First-principles data

Crystal  Symmetry  System  Functional  Remark  Result  observed
ZnInGaO4  #160  -  DFT (r2SCAN)  signs depend on the cell's orientation  second-harmonic coefficient (d31) -2.08 pm/V; second-harmonic coefficient (d33) 0.63 pm/V; second-harmonic coefficient (d22) -0.45 pm/V  -
ScNbIr2Sb2  #31  conduction electrons  HSE06 + spin-orbit coupling  -  highest power factor over relaxation time (with a coefficient of at least 100 microvolt per K, 300 K) 6.5 ×10¹⁰ W/(m K² s)  -
SnGeSe2  #26  temperature: 600 K  r2SCAN+rVV10  -  lattice thermal conductivity (a) 1.6 W/(m K); lattice thermal conductivity (b) 0.74 W/(m K); lattice thermal conductivity (c) 0.53 W/(m K)  -
LaMnOTe2  #12  temperature: 300 K  DFT (r2SCAN)  -  median free path (heat carriers) 16 nm; median speed (heat carriers) 1.7 km/s; median lifetime (heat carriers) 9.1 ps  -
CdSbP  #5  -  r2SCAN + spin-orbit coupling  The undoped crystal's own electrons and holes change the coefficient by 10 μV/K or more up to 10¹⁸ per cm³ at 600 K and up to 10¹⁹ at 900 K, and the second set's often at heavier doping and lower temperature too. Those values hang on the gap, and on giving electrons and holes the same relaxation time. r2SCAN usually makes a gap too narrow. HSE06 gives these bands a gap of 0.69 eV  undoped conductivity over relaxation time (300 K) 0.00022 ×10¹⁸ per Ω m s; undoped conductivity over relaxation time (600 K) 0.065 ×10¹⁸ per Ω m s; undoped conductivity over relaxation time (900 K) 0.58 ×10¹⁸ per Ω m s  -
Pb2AuI7  #2  conduction electrons  HSE06 + spin-orbit coupling  -  highest power factor over relaxation time (300 K) 26 ×10¹⁰ W/(m K² s); highest power factor over relaxation time (600 K) 38 ×10¹⁰ W/(m K² s); highest power factor over relaxation time (900 K) 38 ×10¹⁰ W/(m K² s)  -
NaAg3O2  #72  -  DFT (r2SCAN)  -  volume 15.8 Å³ per atom  volume = 16.00 Å³/atom (diffraction)
TaNbO5  #9  p-type carriers  HSE06 + spin-orbit coupling  -  Seebeck coefficient at 600 K (doping 1e+18 per cm³) 756 μV/K; Seebeck coefficient at 600 K (doping 1e+19 per cm³) 558 μV/K; Seebeck coefficient at 600 K (doping 1e+20 per cm³) 362 μV/K; Seebeck coefficient at 600 K (doping 1e+21 per cm³) 183 μV/K  -
FeSn(PO4)2  #11  temperature: 600 K  r2SCAN+U  -  frequency below which heat is carried (50%) 54 cm-1; frequency below which heat is carried (90%) 145 cm-1  -
Mg2SiO4  #36  -  DFT (r2SCAN)  signs depend on the cell's orientation  Pockels coefficient (r23) 1.81 pm/V; Pockels coefficient (r13) 1.11 pm/V; Pockels coefficient (r51) 0.40 pm/V; Pockels coefficient (r42) 0.26 pm/V; Pockels coefficient (r33) -0.12 pm/V  -
PbZr3O8  I-42m  at 300 K  DFT (r2SCAN)  -  frequency below which heat is carried (50%) 132 cm-1; frequency below which heat is carried (90%) 428 cm-1  -
BiMg2O2(PO4)  #62  temperature: 300 K  DFT (r2SCAN)  -  frequency below which heat is carried (50%) 56 cm-1; frequency below which heat is carried (90%) 258 cm-1  -